When IrAgCu<sub>3</sub> (Cm, #8) is calculated with r²SCAN, the D(E) averaged from about 0.2 eV below to about 0.2 eV above E<sub>F</sub> is 0.503 states/eV per atom.

We ran PBEsol on Ru<sub>7</sub>Ir (Fmm2, #42) and found that its D(E) averaged from about 0.2 eV below to about 0.2 eV above E<sub>F</sub> is 0.766 states/eV per atom, its Hill-averaged shear modulus G<sub>H</sub> is 218.3 GPa, its E<sub>VRH</sub> is 543.5 GPa, its ν (Hill average) is 0.245, its polycrystalline P-wave velocity is 6.809 km s⁻¹ and its transverse sound velocity v<sub>t</sub> of the polycrystalline aggregate is 3.958 km s⁻¹.

When AuAsTe4 (C2/m) (-1.5% uniaxial strain along [100]) is calculated with HSE06, the D(E) averaged from about 0.2 eV below to about 0.2 eV above E<sub>F</sub> is 0.448 states/eV per atom.

Experimentally, FeAl (Pm-3m) has an ordered moment of 0 μB (for Fe). We ran LDA on FeAl (Imma, #74) and found that its D(E) averaged from about 0.2 eV below to about 0.2 eV above E<sub>F</sub> is 0.706 states/eV per atom, its mean Fermi speed is 3.253 10⁵ m/s, its spin polarization near the Fermi level is -50.68 % and its maximum local spin moment is 2.109 Bohr magnetons.

When NbRu<sub>7</sub> (P-6m2, #187) is calculated with LDA, the D(E) averaged from about 0.2 eV below to about 0.2 eV above E<sub>F</sub> is 0.877 states/eV per atom.

We ran optPBE-vdW on ordered PtTa<sub>0.75</sub>Nb<sub>0.25</sub> (I4/mmm, #139) and found that its D(E) averaged from about 0.2 eV below to about 0.2 eV above E<sub>F</sub> is 0.616 states/eV per atom.

When VNbWC3 (I4mm) is calculated with r²SCAN, the D(E) averaged from about 0.2 eV below to about 0.2 eV above E<sub>F</sub> is 0.457 states/eV per atom.

We ran PBEsol+U on Gd<sub>3</sub>GaO (Pm-3m, #221) (remark: not the ground state) and found that its D(E) averaged from about 0.2 eV below to about 0.2 eV above E<sub>F</sub> is 0.508 states/eV per atom, its spin polarization near the Fermi level is 29.75 % and its maximum local spin moment is 6.989 Bohr magnetons.

When Ba2AgCu (R3m) is calculated with r²SCAN, the D(E) averaged from about 0.2 eV below to about 0.2 eV above E<sub>F</sub> is 0.683 states/eV per atom and the mean Fermi speed is 3.678 10⁵ m/s.

We ran r2SCAN+rVV10 on TiWN<sub>2</sub> (Pmmn, #59) and found that its D(E) averaged from about 0.2 eV below to about 0.2 eV above E<sub>F</sub> is 0.159 states/eV per atom.

When LuTiGe (P4/nmm, #129) is calculated with HISS, the D(E) averaged from about 0.2 eV below to about 0.2 eV above E<sub>F</sub> is 0.594 states/eV per atom.

When LaCuZnGa<sub>2</sub> (I-4m2, #119) is calculated with vdW-DF-cx, the D(E) averaged from about 0.2 eV below to about 0.2 eV above E<sub>F</sub> is 0.391 states/eV per atom.